First-principles data

| Crystal | Symmetry | Case | experiment | Functional | Volume [Å³/atom] |
|---|---|---|---|---|---|
| In₂Sc₂YN₅ | #8 | -2% biaxial strain parallel to (001) | - | MACE-MPA-0 (machine-learned potential) | 12.5 |
| CuAgAl₂ | #187 | - | - | DFT (PBE) | 15.5 |
| MgSnN2 | R3m | at 10 GPa | - | PET-OMAD-S (machine-learned potential) | 13.1 |
| Ba2TiSnO6 | Fm-3m | +1.5% biaxial strain in the (110) plane | - | DFT (PBE) | 14.1 |
| LiPdAl2 | Fm-3m | - | volume = 13.81 Å³/atom (diffraction) | DFT (r2SCAN) | 14.0 |
| NiCoSi₄ | #123 | - | - | GFN1-xTB (tight binding) | 14.2 |
| NaBiS2 | I41/amd | -1.2% uniaxial strain along [100] | - | MACE-MPA-0 (machine-learned potential) | 23.8 |
| W₂NbTa₂C₅ | #166 | 2.5 GPa | - | CHGNet 0.3.0 (machine-learned potential) | 10.9 |
| B27-TiB | - | - | volume = 10.67 Å³/atom (diffraction) | DFT (PBEsol) | 10.4 |
| MnSbO₃ | #15 | ferromagnetically ordered | - | PBEsol+U | 12.3 |
| Co4Fe2AlGe | P4/nmm | - | - | DFT (PBE) | 11.7 |
| AlGaN₂ | #166 | 6 GPa | - | DFT-LDA | 8.5 |
| gamma-TiCu | P4/nmm | +0.75% uniaxial strain along [110] | unstrained TiCu (P4/nmm): volume = 14.22 Å³/atom (diffraction) | PET-OMat-S (machine-learned potential) | 14.4 |
| SnHf₂SiO₈ | #119 | +2% biaxial strain parallel to (001) | - | DFT (PBE) | 12.4 |
| α-Ta | - | - | volume = 18.06 Å³/atom (diffraction) | DFT (PBEsol) | 17.7 |
| NbTaTiC₃ | #107 | -0.8% biaxial strain parallel to (001) | - | DFT (PBEsol) | 10.5 |
| La2Rh2Li | P4/mbm | - | - | PET-OMAD-S (machine-learned potential) | 22.2 |
| WP | Fm-3m | - | WP (Pnma): volume = 14.39 Å³/atom (diffraction) | DFT (PBE) | 15.3 |
| NiInCo | #156 | - | - | DFT (PBEsol) | 14.0 |
| 2H-GaAs | - | -2.4% biaxial strain parallel to (0001) | unstrained GaAs (F-43m): volume = 22.59 Å³/atom (diffraction) | Tersoff (force field) | 21.9 |
| MnCoSr₂O₅ | #123 | under uniaxial strain of +2.4% in the [001] direction | - | MACE-MPA-0 (machine-learned potential) | 13.3 |
| TaWC2 | P4/mmm | - | - | CHGNet 0.3.0 (machine-learned potential) | 10.9 |
| InGa3Al2Sb6 | Cm | -0.8% uniaxial strain along [010] | - | DFT (PBEsol) | 29.7 |
| PdCoFe₂ | #47 | - | - | DFT (PBEsol) | 12.2 |